Computed values

Task: estimate the GW (G₀W₀@r2SCAN) result for CsRbCdNiF₆ [#216] (ferromagnetic configuration).
Answer: theoretical bandgap 5.78 eV

Q: What does r2SCAN0 give for LiAlSnSe₄ [#82]?
A: The theoretical bandgap is 3.61 eV.

Task: estimate the r²SCAN result for rhombohedral beta-CuCNS.
Answer: theoretical bandgap 2.38 eV
In the lab, it shows a band gap of 3.6 eV (beta, hexagonal (rhombohedral), powder, UV-visible absorption).

Task: estimate the HSE12s result for MgV₂P₂O₁₀ [#12] (+2% [010] uniaxial strain).
Answer: theoretical bandgap 4.55 eV

Task: estimate the HSE06 result for CaReF₆ [#148] (-2.4% strain along [0001], no Poisson relaxation).
Answer: theoretical bandgap 4.10 eV

Q: What does r²SCAN give for Hg3Sn3S2Te4 [P4mm] (on the lattice of Pb3Sn3S2Te4)?
A: The theoretical bandgap is 0.00 eV.

Q: What does HSE06 give for W₂CrSe₄Te₂ [#156] (+0.75% equibiaxial strain in (0001))?
A: The theoretical bandgap is 1.14 eV.

Q: What does GW (G₀W₀@PBE) give for RuPt [#123]?
A: The theoretical bandgap is 0.00 eV.